DFT results

With r²SCAN, we obtain for IrRhCdGa (space group F-43m) an a-axis lattice constant of 6.213 angstrom, a theoretical density of 13.22 g cm⁻³ and a nearest-neighbor distance averaged over all atoms of 2.690 angstrom.
With r²SCAN, we obtain for tetragonal NaMg₂AlTe₄ (space group I-42m, tetragonal) a formation energy of -0.93 eV atom⁻¹.
Calculations on rhombohedral La₆MoSe₁₂ (space group R-3, rhombohedral) with BLYP (remark: doubtful: it includes the strain energy of another functional's geometry) yield a formation energy of -1.62 eV atom⁻¹.
With r2SCAN+D3(BJ), we obtain for trigonal InSiTe₃ (space group P-31m, trigonal) (+0.8% biaxial strain in the (0001) plane) a total energy per atom referenced to zero strain of 1.294 meV/atom and an average in-plane stress (tensile positive) of 0.804 GPa.
With N12, we obtain for InS (space group Pnnm) (+0.5% biaxial strain in the (100) plane) a volume per atom of 24.6 Å³ per atom. Experiment gives unstrained InS (Pnnm) a volume of 23.29 Å³/atom (diffraction).
Calculations on orthorhombic ordered Pd₂Si₀.₅Ge₀.₅ (space group Imma, orthorhombic) with BEEF-vdW yield a density of states within about 0.4 eV of the Fermi energy of 0.223 states/eV per atom.
With WC, we obtain for orthorhombic CaS₂ (space group Immm, orthorhombic) (remark: without LO-TO splitting) a highest-frequency Γ mode without LO–TO splitting of 363 cm-1.
With LDA, we obtain for KO (space group P63/mmc) (remark: without LO-TO splitting) a highest-frequency Γ mode without LO–TO splitting of 840 cm-1. In the lab, KO (Cmce) shows a highest zone-centre phonon of 762 cm⁻¹ (powder, Raman).
Calculations on macedonite (PbTiO₃) (+1% uniaxial strain along [100]) with mBEEF yield a volume per atom of 14.0 Å³ per atom. In experiments on unstrained PbTiO3 (P4mm), the volume is 12.63 Å³/atom (diffraction).
With PET-MAD-S 1.6 (machine-learned potential), we obtain for rhombohedral RbLi₂As (space group R-3m, rhombohedral) a Voigt–Reuss–Hill shear modulus of 14.58 GPa, a VRH-averaged elastic modulus E of 35.30 GPa, an elastic tensor component C11 of 72.18 GPa, an elastic tensor component C12 of 8.19 GPa, an elastic tensor component C13 of 1.02 GPa and an elastic tensor component C33 of 33.12 GPa.
With PBEsol, we obtain for rhombohedral ordered Sc₀.₅In₀.₂₅Al₀.₂₅N (space group R-3m, rhombohedral) (+2% uniaxial strain along [0001]) an a-axis lattice constant of 3.131 angstrom, a unit-cell parameter c of 30.94 angstrom, a theoretical density of 5.458 g cm⁻³, a nearest-neighbor distance averaged over all atoms of 2.196 angstrom, a shortest Al–neighbor distance in the first coordination shell of 2.140 angstrom and a maximum first-shell bond length around aluminum of 2.140 angstrom.
With HSE06, we obtain for cubic Ni₃PdTl₈ (space group Pm-3m, cubic) a volume per atom of 22.4 Å³ per atom.
With r²SCAN, we obtain for PdIn (space group R-3m) a theoretical density of 10.10 g cm⁻³, a nearest-neighbor distance averaged over all atoms of 2.790 angstrom, an a-axis lattice constant of 3.151 angstrom, a unit-cell parameter c of 12.69 angstrom and a shortest Pd–X distance (X any atom) of 2.790 angstrom.
With PBEsol, we obtain for tetragonal ordered LiIn₀.₅Ga₀.₅Se₂ (space group I-4, tetragonal) a conduction-band effective mass of 0.22 mₑ.
Calculations on orthorhombic CrFeB₂ (space group Amm2, orthorhombic) with r²SCAN yield a magnetic moment per atom of 0.70 μB/atom.
Calculations on tetragonal ScCoFeGe₂ (space group I-4m2, tetragonal) (-0.75% biaxial strain in the (001) plane) with HSE06 yield a calculated band gap of 0.00 eV.